First-principles data

[revTPSS] MnTe (P6_3/mmc): volume per atom = 23 Å³/atom [experimental value: MnTe (Fm-3m): volume 26.73 Å³/atom (diffraction)]
[SOGGA] AsBa4Cl5 (Immm): G_VRH = 12.69 GPa, polycrystalline Young's modulus (Hill) = 33.04 GPa, Poisson's ratio (Voigt–Reuss–Hill average) = 0.301, polycrystalline longitudinal elastic wave velocity vl = 3.413 km/s, polycrystalline shear wave velocity = 1.820 km/s
[MS1] Cs2Te5 (C2/m): enthalpy of formation = -0.6 eV atom⁻¹
[WC] Mg2PdAl (P4/mmm): computed band gap = 0.0 eV
[PET-OMat-S (machine-learned potential)] Al4CuPt2 (I4/mmm): elastic constant C44 = 25.40 GPa, Poisson's ratio (Voigt–Reuss–Hill average) = 0.352, polycrystalline longitudinal elastic wave velocity vl = 4.336 km/s, polycrystalline shear wave velocity = 2.072 km/s, Debye temperature ΘD from the average sound velocity = 280.4 K
[r2SCAN] NbPdSi (Pnma), +2% biaxial strain in the (001) plane, other dimensions held: mean distance to the closest neighbouring atom = 2.526 angstrom, minimum distance from Pd to its nearest neighbors = 2.436 angstrom, largest Pd–ligand distance in the first coordination shell = 2.549 angstrom
[SCAN0] ordered Hg0.5Zn0.5Se (Ima2): computed band gap = 1.6 eV
[PBEsol] ScHfPb (P4/nmm): enthalpy of formation = -0.3 eV atom⁻¹
[HSE06] GdSn (Pm-3m), constrained to the LaSn lattice (remark: doubtful): mean density of states in a window of roughly ±0.2 eV centred on EF = 1.034 states/eV per atom
[r2SCAN] AlAu2CuTe4 (C2): density = 7.220 g/cc, mean distance to the closest neighbouring atom = 2.599 angstrom
[PBEsol] Co13Ti3 (P-6m2), 8 GPa: mean density of states in a window of roughly ±0.4 eV centred on EF = 1.158 states/eV per atom, spin polarisation in the vicinity of the Fermi level = -30.88 %, largest atomic spin magnetic moment = 1.467 Bohr magnetons
[HSE12s] Cu8F6S (R-3): computed band gap = 1.3 eV
[OFR2] WZn6 (Fm-3m): volume per atom = 16 Å³/atom
[r2SCAN] Co4CuNiPt4 (Cm), 6 GPa: magnetic moment = 1.0 μB/atom
[rev-vdW-DF2] InSb4Te7 (P-3m1), biaxially strained by +0.8% in the (0001) plane: volume per atom = 32 Å³/atom
[MEAM (force field)] CuZr (Pm-3m), ε_[111] = +1.5%, uniaxial (remark: without LO-TO splitting): ω_max(Γ) = 186 1/cm
[HSE06] GePd4 (P4/nbm), constrained to the Au4Ge lattice: computed band gap = 0.0 eV
[HSE06+D3(BJ)] Sn4Te10V (P-3m1), ε_[11-20] = -2%, uniaxial: computed band gap = 0.0 eV
[rev-vdW-DF2] B2Ga5N5P2 (R3m): mean density of states in a window of roughly ±0.4 eV centred on EF = 0.256 states/eV per atom
[DD-RSH-CAM] Pb2Se3Sr (Immm): computed Eg (direct) = 1.950 eV
[TM] BBaBiS4 (C2/m): computed band gap = 2.1 eV [experimental value: band gap 2.34 eV (experimental value quoted from Geng et al.)]
[r2SCAN] FeNi4Rh (Amm2): magnetic moment = 1.1 μB/atom
[PET-MAD-S 1.6+D3(BJ) (machine-learned potential)] C28H20N2O2S2 (P2_1/c): lowest optical phonon frequency at Γ (imaginary shown as negative) = 29.23 1/cm
[MACE-MPA-0 (machine-learned potential)] CrRhPtPd (P4mm): volume per atom = 14 Å³/atom
[LDA] Ba2AgAuIn (Imm2): computed band gap = 0.0 eV
[r2SCAN] F5In2Pd (P4/mmm), +2% biaxial strain in (001), no Poisson relaxation: mean distance to the closest neighbouring atom = 2.247 angstrom, minimum distance from F to its nearest neighbors = 1.965 angstrom, largest F–ligand distance in the first coordination shell = 2.118 angstrom
[WC] ordered GeS0.5Se0.5, atomically thin sheet (remark: doubtful: it includes the strain energy of another functional's geometry): enthalpy of formation = -0.2 eV atom⁻¹
[BEEF-vdW] BiHg2InSr (C2/m) (remark: doubtful): mean density of states in a window of roughly ±0.2 eV centred on EF = 0.253 states/eV per atom
[HSE06] Ag2HgSnS2Se2 (Cm) (remark: doubtful): median optical excitation energy = 4.555 eV
[rev-vdW-DF2] W2Mo2SeTe7 (P3m1), -1% uniaxial strain along [1-100]: volume per atom = 25 Å³/atom
[r2SCAN] ordered In0.2Al0.8As0.2P0.2Sb0.6 (Cm): a-axis length = 14.01 angstrom, cell parameter along the b axis = 4.245 angstrom, lattice parameter c = 10.42 angstrom, density = 4.270 g/cc, mean distance to the closest neighbouring atom = 2.537 angstrom, conventional-cell β = 119.4 °
[PBEsol] HgZnSeTe (P3m1): enthalpy of formation = -0.3 eV atom⁻¹